DFT (PBE) gives WMo3 in R-3m a unit cell dimension a of 8.958 angstrom, a lattice parameter c of 2.746 angstrom, a mass per unit volume of 12.31 g cm⁻³, a nearest-neighbor distance averaged over all atoms of 2.743 angstrom and a shortest interatomic distance d_min of 2.743 angstrom.
DFT (PBEsol) gives TaSiCSn in Pmm2 a unit cell dimension a of 2.968 angstrom, a b of 3.047 angstrom and a lattice parameter c of 7.308 angstrom.
DFT-LDA predicts that C substituting for N (site 1 of 8) in GeSi5N8 in Pm (1 in 24) has a unit cell dimension a of 7.695 angstrom, a b of 2.923 angstrom, a lattice parameter c of 7.718 angstrom, a ⟨dNN⟩ (dopant site, 3-fold coordination) of 1.802 angstrom and a relative change in volume per atom of 0.952 %.
DFT (PBE) gives a N atom occupying a C lattice site (N_C) (site 1 of 5) in 15R-SiC (substitution level 1/20) a unit cell dimension a of 3.091 angstrom, a lattice parameter c of 37.87 angstrom, a ⟨dNN⟩ (dopant site, 4-fold coordination) of 1.928 angstrom and a relative change in volume per atom of -0.517 %.
DFT (PBE) predicts that Ge substituting for Si (site 1 of 2) in IrPtSi2 in Pmn21 (1 in 16) has a unit cell dimension a of 3.581 angstrom, a b of 5.484 angstrom, a lattice parameter c of 6.098 angstrom, a ⟨dNN⟩ (dopant site, 8-fold coordination) of 2.638 angstrom and a relative change in volume per atom of 0.606 %.
DFT (PBEsol) gives PtInGa in F-43m a unit cell dimension a of 6.162 angstrom.
DFT (PBE) predicts that CaBe2Ge2 in P4/nmm has a unit cell dimension a of 4.034 angstrom and a lattice parameter c of 9.862 angstrom. Experiment gives it a = 4.02, c = 9.92 Å (diffraction).
DFT (PBE) predicts that InGaAl2As2Sb2 in Pm (under +1.2% of biaxial strain in the (001) plane (on the ordered crystal's own axes)) has a unit cell dimension a of 7.455 angstrom, a b of 4.358 angstrom and a lattice parameter c of 7.550 angstrom.